DFT results

PET-OMat-S (machine-learned potential) run on TiZrHf2N4 in P2/m finished: G_Hill = 138.2 GPa, isotropic Young's modulus in the Voigt–Reuss–Hill (VRH) scheme = 348.9 GPa, Voigt-Reuss-Hill Poisson ratio ν_VRH = 0.262
PET-OMat-S (machine-learned potential) run on rock-salt HfN finished: G_Hill = 135.1 GPa, isotropic Young's modulus in the Voigt–Reuss–Hill (VRH) scheme = 344.3 GPa, second-order elastic constant C11 = 521.8 GPa, second-order elastic constant C12 = 120.9 GPa, second-order elastic constant C44 = 103.2 GPa, Voigt-Reuss-Hill Poisson ratio ν_VRH = 0.275; vs lab value: shear modulus 174 GPa (rock salt), Young's modulus 530 GPa (fcc), C11 679 GPa (rock salt), C12 119 GPa (295 K, neutron scattering), C44 150 GPa (295 K, neutron scattering), Poisson's ratio 0.28 (sound velocity)
MACE-MPA-0 (machine-learned potential) run on TaVNbTe6 in Cm finished: G_Hill = 19.58 GPa, isotropic Young's modulus in the Voigt–Reuss–Hill (VRH) scheme = 49.10 GPa, maximum phonon frequency at Γ (simulation cell) = 240.4 1/cm, alloy formation enthalpy from the C2/m parent compounds Ta2NbTe6 and V2NbTe6 = 8.197 meV/atom
GFN1-xTB (tight binding) run on rock-salt PbTe in Fm-3m finished: G_Hill = 49.87 GPa, isotropic Young's modulus in the Voigt–Reuss–Hill (VRH) scheme = 127.9 GPa, second-order elastic constant C11 = 322.1 GPa, second-order elastic constant C12 = -14.20 GPa, second-order elastic constant C44 = 14.95 GPa, Voigt-Reuss-Hill Poisson ratio ν_VRH = 0.282; vs lab value: shear modulus 22.6 GPa, Young's modulus 54.1 GPa (300 K, from measured sound speeds, ultrasonic pulse-echo), C11 105.3 GPa (altaite, 298 K), C12 7.7 GPa (single crystal, 298 K, adiabatic), C44 13.22 GPa (altaite, 298 K), Poisson's ratio 0.26
PBEsol run on NiRuSi2 in P2_1 (remark: doubtful) finished: G_Hill = 103.7 GPa, isotropic Young's modulus in the Voigt–Reuss–Hill (VRH) scheme = 270.8 GPa, Voigt-Reuss-Hill Poisson ratio ν_VRH = 0.306, longitudinal wave velocity of the polycrystalline aggregate = 7.031 km s⁻¹, isotropic aggregate V_S = 3.720 km s⁻¹, elastic-constant Debye temperature T_D = 541.3 K
PBEsol run on Ga3AlAg4O8 in R-3m finished: G_Hill = 52.33 GPa, isotropic Young's modulus in the Voigt–Reuss–Hill (VRH) scheme = 141.5 GPa, second-order elastic constant C11 = 256.9 GPa, second-order elastic constant C12 = 90.07 GPa, second-order elastic constant C13 = 82.18 GPa, second-order elastic constant C33 = 452.2 GPa
PET-OMat-S (machine-learned potential) run on Cd4Se2STe in Amm2 finished: G_Hill = 14.25 GPa, isotropic Young's modulus in the Voigt–Reuss–Hill (VRH) scheme = 38.53 GPa, maximum phonon frequency at Γ (simulation cell) = 233.0 1/cm, alloy formation enthalpy from the Amm2 parent compounds Cd4S3Te and Cd4Se3Te = 4.570 meV/atom, Voigt-Reuss-Hill Poisson ratio ν_VRH = 0.352, longitudinal wave velocity of the polycrystalline aggregate = 3.455 km s⁻¹
PBEsol run on WHfN2O2 in Pc finished: G_Hill = 118.0 GPa, isotropic Young's modulus in the Voigt–Reuss–Hill (VRH) scheme = 303.9 GPa, Voigt-Reuss-Hill Poisson ratio ν_VRH = 0.288, longitudinal wave velocity of the polycrystalline aggregate = 6.025 km s⁻¹, isotropic aggregate V_S = 3.289 km s⁻¹
PET-OMat-S+D3(BJ) (machine-learned potential) run on Y2GaN3 in R3 finished: G_Hill = 38.82 GPa, isotropic Young's modulus in the Voigt–Reuss–Hill (VRH) scheme = 105.5 GPa, second-order elastic constant C11 = 178.0 GPa, second-order elastic constant C12 = 126.8 GPa, second-order elastic constant C13 = 97.58 GPa, second-order elastic constant C33 = 144.4 GPa
SevenNet-l3i5 (machine-learned potential) run on Y2LaH6F3 in R-3m finished: G_Hill = 26.88 GPa, isotropic Young's modulus in the Voigt–Reuss–Hill (VRH) scheme = 73.77 GPa, maximum phonon frequency at Γ (simulation cell) = 1758 1/cm, alloy formation enthalpy from the P6/mmm parent compounds LaH2F and YH2F = 9.357 meV/atom
PET-OMAD-S (machine-learned potential) run on W3Ta3C5 in Cm finished: G_Hill = 173.4 GPa, isotropic Young's modulus in the Voigt–Reuss–Hill (VRH) scheme = 442.0 GPa, maximum phonon frequency at Γ (simulation cell) = 743.3 1/cm, Voigt-Reuss-Hill Poisson ratio ν_VRH = 0.274, longitudinal wave velocity of the polycrystalline aggregate = 5.979 km s⁻¹, isotropic aggregate V_S = 3.334 km s⁻¹
PBE run on ZnCdO2 in Cmmm finished: G_Hill = 23.34 GPa, isotropic Young's modulus in the Voigt–Reuss–Hill (VRH) scheme = 64.99 GPa
PET-OMat-S (machine-learned potential) run on ZnMgSe2 in P6_3mc finished: G_Hill = 20.28 GPa, isotropic Young's modulus in the Voigt–Reuss–Hill (VRH) scheme = 53.47 GPa, second-order elastic constant C11 = 77.66 GPa, second-order elastic constant C12 = 37.64 GPa, second-order elastic constant C13 = 30.40 GPa, second-order elastic constant C33 = 88.99 GPa
PET-MAD-S 1.6 (machine-learned potential) run on In5GaAsP2Sb3 in Pm finished: G_Hill = 24.83 GPa, isotropic Young's modulus in the Voigt–Reuss–Hill (VRH) scheme = 64.23 GPa, maximum phonon frequency at Γ (simulation cell) = 299.4 1/cm, alloy formation enthalpy from the Pm parent compounds In5GaAs3Sb3 and In5GaP3Sb3 = 4.806 meV/atom
PBEsol run on SrPb2Al3Ge3H3 in R3 finished: G_Hill = 15.07 GPa, isotropic Young's modulus in the Voigt–Reuss–Hill (VRH) scheme = 41.20 GPa, maximum phonon frequency at Γ (simulation cell) = 1302 1/cm, Voigt-Reuss-Hill Poisson ratio ν_VRH = 0.367, longitudinal wave velocity of the polycrystalline aggregate = 3.471 km s⁻¹, isotropic aggregate V_S = 1.591 km s⁻¹
LDA run on MoTaS4 in Pmmn finished: G_Hill = 39.88 GPa, isotropic Young's modulus in the Voigt–Reuss–Hill (VRH) scheme = 99.87 GPa, Voigt-Reuss-Hill Poisson ratio ν_VRH = 0.252
PET-OMAD-S (machine-learned potential) run on Pb3Si3N8 in C2 finished: G_Hill = 59.71 GPa, isotropic Young's modulus in the Voigt–Reuss–Hill (VRH) scheme = 157.5 GPa, Voigt-Reuss-Hill Poisson ratio ν_VRH = 0.319
PBE run on GaAlIn2O6 in Cm finished: G_Hill = 59.34 GPa, isotropic Young's modulus in the Voigt–Reuss–Hill (VRH) scheme = 155.5 GPa, maximum phonon frequency at Γ (simulation cell) = 730.3 1/cm, alloy formation enthalpy from the C2/m parent compounds InAlO3 and InGaO3 = 4.52 meV/atom, Voigt-Reuss-Hill Poisson ratio ν_VRH = 0.310, longitudinal wave velocity of the polycrystalline aggregate = 6.202 km s⁻¹
PET-MAD-S 1.6+D3(BJ) (machine-learned potential) run on TiCs2BrI2Cl3 in Cm finished: G_Hill = 6.63 GPa, isotropic Young's modulus in the Voigt–Reuss–Hill (VRH) scheme = 16.97 GPa, maximum phonon frequency at Γ (simulation cell) = 339.1 1/cm, alloy formation enthalpy from the I4mm parent compounds Cs2TiBrI5 and Cs2TiBrCl5 = 10.75 meV/atom
PET-OMAD-S (machine-learned potential) run on YTaC2 in R-3m finished: G_Hill = 162.8 GPa, isotropic Young's modulus in the Voigt–Reuss–Hill (VRH) scheme = 391.6 GPa, second-order elastic constant C11 = 434.1 GPa, second-order elastic constant C12 = 117.5 GPa, second-order elastic constant C13 = 114.0 GPa, second-order elastic constant C33 = 418.0 GPa
MACE-MPA-0 (machine-learned potential) run on NiPtGeSi in P2_1/m finished: G_Hill = 56.88 GPa, isotropic Young's modulus in the Voigt–Reuss–Hill (VRH) scheme = 151.0 GPa, Voigt-Reuss-Hill Poisson ratio ν_VRH = 0.328, longitudinal wave velocity of the polycrystalline aggregate = 4.685 km s⁻¹, isotropic aggregate V_S = 2.372 km s⁻¹, elastic-constant Debye temperature T_D = 324.2 K
GFN1-xTB (tight binding) run on In3P2As in P-3m1 finished: G_Hill = 44.46 GPa, isotropic Young's modulus in the Voigt–Reuss–Hill (VRH) scheme = 115.7 GPa, second-order elastic constant C11 = 157.3 GPa, second-order elastic constant C12 = 48.03 GPa, second-order elastic constant C13 = 84.19 GPa, second-order elastic constant C33 = 122.3 GPa
SevenNet-l3i5+D3(BJ) (machine-learned potential) run on GeSn3O8 in P2/m finished: G_Hill = 90.95 GPa, isotropic Young's modulus in the Voigt–Reuss–Hill (VRH) scheme = 235.2 GPa
SevenNet-0+D3(BJ) (machine-learned potential) run on Y3In3Al2N8 in Cm finished: G_Hill = 65.32 GPa, isotropic Young's modulus in the Voigt–Reuss–Hill (VRH) scheme = 173.3 GPa, Voigt-Reuss-Hill Poisson ratio ν_VRH = 0.326, longitudinal wave velocity of the polycrystalline aggregate = 6.222 km s⁻¹, isotropic aggregate V_S = 3.160 km s⁻¹, elastic-constant Debye temperature T_D = 456.4 K